Computed values

| crystal | symmetry | case | observed | method | remark | result |
|---|---|---|---|---|---|---|
| CoCuAl3 | I4mm, tetragonal | -1% biaxial strain parallel to (001) | - | PBE | - | theoretical E_gap 0.00 eV |
| KLiNb2O6 | R3, rhombohedral | -1% biaxial strain parallel to (0001) | - | HSE06@PBE | - | theoretical E_gap 6.01 eV |
| PbNbCSn | P3m1, trigonal | - | - | PBEsol | - | atomic volume 20.9 Å³ per atom |
| NbCo2Cu | P3m1 | - | - | PBE | - | magnetic moment 0.75 μ_B/atom |
| VCl3 | R-3, rhombohedral | - | - | LDA | - | magnetic moment 0.50 μ_B/atom |
| GaB3As2Sb2 | P3m1 | - | - | PBEsol | - | unit cell dimension a 3.672 Å; unit cell dimension c 12.29 Å; density 5.734 g/cc; mean NN distance 2.177 Å; shortest As–neighbor distance in the first coordination shell 2.079 Å; longest As bond length in the first coordination shell 2.348 Å |
| B2AsSb | P-4m2 | -2% biaxial strain in the (001) plane | - | WC | - | strain-induced change in total energy 10.04 meV/atom; avg. in-plane stress (+ = tension) -5.229 GPa |
| chalcopyrite MgSiN2 | - | [110] axis strained uniaxially by +3% | MgSiN2 (Pna21): smallest direct gap 6.35 eV (film, optical transmittance) | HSE06@PBE | - | theoretical minimum direct band gap 4.965 eV |
| HfZr3O8 | C222 | +1.5% biaxial strain in the (100) plane | - | LDA | - | strain-induced change in total energy 3.201 meV/atom; avg. in-plane stress (+ = tension) 2.609 GPa |
| In2GaP3 | P3m1 | +0.75% uniaxial strain along [0001] | - | PBEsol | - | effective mass of electrons 0.06 m_0 |
| orthorhombic ZnGeN2 | Pna21, orthorhombic | - | band gap 3.3 eV (approximate value) | PBE | - | theoretical minimum direct band gap 1.914 eV |
| WReS4 | Cm, monoclinic | +3% biaxial strain parallel to (100) | - | PBEsol | doubtful: the average over energy may be far from the value at the Fermi level itself, and can even change the other way | DOS within ~0.2 eV of EF 0.475 states/eV per atom |